crystal; symmetry; system; functional; remark; result; observed
Ta6CoC3S6; C2/m; -; GGA-PBEsol; -; "density of states within about 0.4 eV of the Fermi energy 0.341 states/eV per atom; spin polarization ratio near the Fermi energy 3.09 %; maximum atom-resolved spin moment 0.962 Bohr magnetons"; -
Rb2VAs2; Ibam; bismuth substitutional on vanadium, substituted fraction x = 1/6; HSE; -; "calculated E_LUMO − E_HOMO 0.508 eV; cell spin magnetic moment 4 Bohr magnetons; maximum atom-resolved spin moment 1.634 Bohr magnetons"; -
Cd4AlZn7S12; P3m1; intermediate pair; r²SCAN+D3(BJ); -; "calculated widest band gap in the vicinity of the Fermi level 1.743 eV; calculated E_LUMO − E_HOMO 0.000 eV"; -
FrNa2Bi; -; (010)-oriented film, roughly 8 angstroms thick, using the ordered phase's crystallographic axes, outermost sodium atoms replaced by potassium; TASK; -; IP 1.2 eV; -
Fe5As; Cmmm; (010) surface, 17.8 Å film; HSE; -; calculated bandgap 0.0 eV; -
AgGa4Al3(010) surface; C2/m; 4.3 Å slab; HSE; -; calculated bandgap 0.0 eV; -
tetragonal red lead; -; antimony substitutional on lead (6-fold site), substituted fraction x = 1/12; revTPSS; -; "calculated widest band gap in the vicinity of the Fermi level 0.799 eV; calculated E_LUMO − E_HOMO 0.000 eV"; undoped Pb3O4 (P42/mbc): band gap 2.1 eV (powder, optical)
KVSe2(11-20) surface; P6_3/mmc; 3.5 Å slab; HSE; doubtful: the cells may differ in a second way, such as a distortion that only some of them made, so their differences needn't come from the stated change; IP 4.6 eV; -
Na3Ba3PBi2; P-62m; (10-10) surface, 21.7 Å film; DFT-LDA; doubtful: it includes the strain energy of another functional's geometry; surface energy σ 0.6 J/m2; -
HfAuN; -; (010) film, about 10 Å thick (on the ordered crystal's own axes), with Ag for the outermost Au; HISS; -; calculated bandgap 0.0 eV; -
Cd2Zn2S3Te; Pm; neutral sulfur vacancy (site 1 of 3), 32-atom supercell, elemental reference states; GGA-PBEsol; -; formation energy E_f 3.2 eV; -
BaSrZn2; R3m; neutral Zn interstitial, 28-atom cell; HSE; -; density of states within about 0.4 eV of the Fermi energy 0.791 states/eV per atom; -
HfZrV2C3N; P2/m; -; HSE; -; "density of states within about 0.4 eV of the Fermi energy 0.242 states/eV per atom; ΔE_mix vs. R-3m Hf2V2C3N and R-3m Zr2V2C3N 0.450 meV/atom"; -
W3GeSi5(110) surface; I4mm; 6.8 Å slab; HSE; -; density of states within about 0.2 eV of the Fermi energy 0.495 states/eV per atom; -
CsMgTlCl6(11-20) surface; P312; 6.6 Å slab; r²SCAN+SOC; doubtful: it includes the strain energy of another functional's geometry; surface energy σ 0.1 J/m2; -
hexagonal yttrium indium oxide; P6_3cm; silicon substitutional on indium, substituted fraction x = 1/6; GGA-PBEsol; doubtful: the cell isn't fully relaxed; substitutional energy -2.0 eV; -
Cs8AgAuBr6; Immm; -; r²SCAN; -; ΔE_mix vs. Cmmm Cs4AuBr3 and Cmmm Cs4AgBr3 0.323 meV/atom; -
Cu6Al; R-3m; (11-20) surface, 6.5 Å film; HISS; doubtful; density of states within about 0.2 eV of the Fermi energy 0.135 states/eV per atom; -
SrPtAs; I4_1md; -; TM; -; density of states within about 0.2 eV of the Fermi energy 0.389 states/eV per atom; -
Fe4Al3Si; P4/mmm; -; PET-OMat-S (machine-learned potential); -; bulk modulus B 179 GPa; -
In2GaAl3Sb6; Pm; neutral O interstitial, 24-atom cell; AM05; -; "calculated widest band gap in the vicinity of the Fermi level 0.458 eV; calculated E_LUMO − E_HOMO 0.458 eV"; -
Cu8Al; I4/mmm; -; HSE; -; calculated bandgap 0.0 eV; -
InGa2Al2Sb5; Cm; (010) surface, 8.8 Å film; HISS; -; IP 5.3 eV; -
TaRhSi; Pnma; silver substitutional on rhodium, 12.5% Ag substitution; GGA-PBEsol; -; density of states within about 0.4 eV of the Fermi energy 0.390 states/eV per atom; -
Nb2In; I4/mmm; -; HISS; -; density of states within about 0.4 eV of the Fermi energy 0.542 states/eV per atom; -
Mg2IrZn2(110) surface; C2/c; 8.5 Å slab; GGA-PBEsol; -; density of states within about 0.2 eV of the Fermi energy 0.391 states/eV per atom; -
VCrIrSi; F-43m; indium substitutional on silicon, 25% In substitution; DFT-LDA; -; density of states within about 0.4 eV of the Fermi energy 0.707 states/eV per atom; -
Sr2CaAg3; P-3m1; -; SOGGA; -; calculated bandgap 0.0 eV; -
InRhO3; Pnma; (001) surface, 5.3 Å film; HSE; -; "mean nearest-neighbor separation 2.000 Å; film thickness t from the outermost nuclear positions 4.256 Å; minimum interatomic distance 1.941 Å"; -
beta-MoNi4; -; -; r²SCAN; -; density of states within about 0.2 eV of the Fermi energy 0.983 states/eV per atom; -
Ni3InSn5; P6/mmm; neutral tin vacancy (next to 6 Ni), 27-atom supercell, elemental reference states; HSE; doubtful: it includes the strain energy of another functional's geometry; formation energy E_f 2.3 eV; -
Pb4Cd2Te3Se3; C2; -; GGA-PBEsol; -; formation energy -0.4 eV atom⁻¹; -